DFT results

compound  symmetry  case  functional  remark  volume per atom [Å3/atom]  measured
MnFeNi10  C2/m  -  DFT-r2SCAN  -  10.8  -
TiCrSi4C6  Pmm2  -  DFT-PBEsol  -  10.8  -
Pd2CdCu3  P4/mmm  -  DFT-PBEsol  -  13.7  -
CaLa2Ir  R3m  under 2 GPa pressure  SOGGA  -  32.8  -
rock-salt sodium bromide  Fm-3m  -  DFT-PBEsol  -  25.9  volume = 26.64 Å³/atom (diffraction)
LaHTe2  P21/m  -  r2SCAN+D3(BJ)  -  30.0  -
kesterite CZGS  I-4  -  rev-vdW-DF2  -  19.1  -
Sr6SiGeO2  Imm2  at 2 GPa  rev-vdW-DF2  doubtful: the cell isn't fully relaxed  25.0  -
HgHfPd  P4/nmm  -  SevenNet-l3i5 (machine-learned potential)  -  20.0  -
SrLa2SnO6  R-3  ε_[11-20] = -1.5%, uniaxial  DFT-r2SCAN  -  15.5  -
NiWF6  R-3  -  DFT-PBEsol  -  13.0  -
ScInAl2N4  P-4m2  under 5 GPa pressure  DFT-r2SCAN  -  12.3  -